Q: What does r²SCAN give for the (11-23) surface of Ba3Sb2O8 (R-3m)?
A: The specific surface energy is 0.61 J m⁻².

Task: estimate the HSE06 result for ordered MgSe0.5S0.5 (R-3m).
Answer: calculated lowest direct bandgap 3.73 eV

Task: estimate the r2SCAN+rVV10 result for GaSiO3 (P21).
Answer: net spin moment 0.00 μ_B/atom

Q: What does r²SCAN give for aluminum in an interstitial position in ordered NiGe0.25Si0.75 (P21/m) (remark: with one Ni atom pushed out of its site)?
A: The insertion voltage for a single Al atom is -0.55 V and the partial atomic volume of a single added Al atom is 19.6 Å³.

Task: estimate the r²SCAN result for a Dy2PtAl4Si2(001) slab (I4/mmm).
Answer: specific surface energy 1.28 J m⁻²

Task: estimate the r²SCAN result for a Nb3B2(110) slab (P4/mbm).
Answer: specific surface energy 3.46 J m⁻²

Q: What does HSE06 give for ordered Sr0.5Ca1.5LaSbO6 (P1)?
A: The average volume per atom is 13.8 Å³ per atom.

Task: estimate the G0W0 with the Bethe-Salpeter equation (from r2SCAN) result for ScAsO3 (P21/m) (remark: estimated for the indirect exciton, with the direct one at 5.63 eV).
Answer: calculated optical gap E_opt from G_0W_0 plus the Bethe-Salpeter equation 5.30 eV

Q: What does r²SCAN give for a Sr3Ag2Ga9(012) slab (Immm)?
A: The specific surface energy is 0.79 J m⁻².

Task: estimate the G0W0 from r2SCAN (with r2SCAN's spin-orbit coupling added) result for K2NaGaAs2 (Ibam).
Answer: calculated direct QP gap (G₀W₀+SOC) 1.99 eV and calculated difference between the direct and fundamental band gaps (G0W0+SOC) 0.00 eV

Task: estimate the HSE06 result for LaWN3 (R3c).
Answer: calculated lowest direct bandgap 2.31 eV, density ρ 9.44 g/cm^3 and energy above the convex hull of competing phases -56 meV per atom
As measured, it has a smallest direct gap of 2.2 eV (powder).

Task: estimate the r2SCAN+rVV10 result for PrGeBi (Cmcm).
Answer: elastic shear modulus 42 GPa and modulus of elasticity in tension 105 GPa

Task: estimate the r²SCAN result for the (010) surface of MgNb2O6 (Pbcn) (remark: about 0.7 eV less on a face of like energy).
Answer: χ (semilocal DFT) 3.54 eV and ionization potential (semilocal DFT) 7.75 eV

Task: estimate the r2SCAN+U result for Cu2MoO5 (C2/m).
Answer: elastic shear modulus 23 GPa and modulus of elasticity in tension 62 GPa

Q: What does r2SCAN+U give for a neutral O vacancy in CaCoSi2O6 (C2/c) (O-rich)?
A: The formation energy E_f is 5.90 eV.

Q: What does r²SCAN give for Ba4YCuW2O12 (R-3m)?
A: The net spin moment is 0.00 μ_B/atom.

Q: What does r²SCAN give for the neutral strontium vacancy in SrCu2O2 (I41/amd)?
A: The M_tot(with vacancy) − M_tot(pristine) is 1.95 μB.

Task: estimate the r2SCAN+rVV10 result for the neutral indium vacancy in Ba2InO (Cmcm).
Answer: M_tot(with vacancy) − M_tot(pristine) 0.00 μB

Task: estimate the r²SCAN result for ScNb2Al4 (I4/mmm).
Answer: density ρ 4.51 g/cm^3, energy above the convex hull of competing phases 17 meV per atom, cohesive energy 4.91 eV/atom and DOS(EF) 0.36 per eV per atom

Task: estimate the r²SCAN result for La2Pt3CuSi4 (P-4m2).
Answer: E_f -1.06 eV/atom

Task: estimate the G0W0 from r2SCAN result for barium zinc pyrophosphate (P-1).
Answer: calculated direct–fundamental quasiparticle gap difference (G₀W₀, electron–hole interaction neglected) 0.00 eV

Q: What does G0W0 from r2SCAN give for BaAlH5 (Pmn21)?
A: The calculated Eg (G0W0) is 5.36 eV.

Task: estimate the r²SCAN result for ScAlGe (Cmcm).
Answer: K0 96 GPa

Q: What does r²SCAN give for AlGeO3 (P-31m)?
A: The Debye sound velocity is 4.63 km/s, the maximum sound velocity over all directions is 8.99 km/s, the minimum sound velocity over all directions is 3.17 km/s, the characteristic acoustic impedance of the polycrystalline material is 32.4 MRayl and the minimum lattice thermal conductivity at 300 K (Cahill model) is 1.36 W/mK.

Q: What does r²SCAN give for VSi17N24 (Pm) (remark: the magnetic order is undecided)?
A: The highest magnetic moment on any atom is 0.75 μB, the Js is 0.03 T and the FM stabilisation energy against the most favourable competing order is 0.0 meV per magnetic atom.

Task: estimate the r2SCAN+rVV10 result for an ilmenite-type sodium niobate(0001) slab (R-3).
Answer: E_vac − E_VBM 5.58 eV

Task: estimate the r2SCAN+rVV10 result for ZrAsSe (C2/m).
Answer: E_f -1.24 eV/atom

Q: What does the study of adsorption in HSE06+D4 (starting from r2SCAN's structures) give for a La3NbO7(101) slab (Cmcm)?
A: The OH adsorption energy (HSE06+D4) is 0.92 eV.

Task: estimate the r²SCAN result for YPt4In4 (P42/nmc).
Answer: calculated E_gap 0.00 eV

Task: estimate the r2SCAN+rVV10 result for ordered HgGe0.5Si0.5P2 (I-4).
Answer: E_f -0.06 eV/atom

Task: estimate the r²SCAN result for Sc2Rh3Ga (P-3m1).
Answer: average formation energy E_f for a vacancy set 1.51 eV

Q: What does r2SCAN+rVV10 give for NaMnCl4 (C2/c)?
A: The barrier height for layer gliding is 2.06 meV/Å².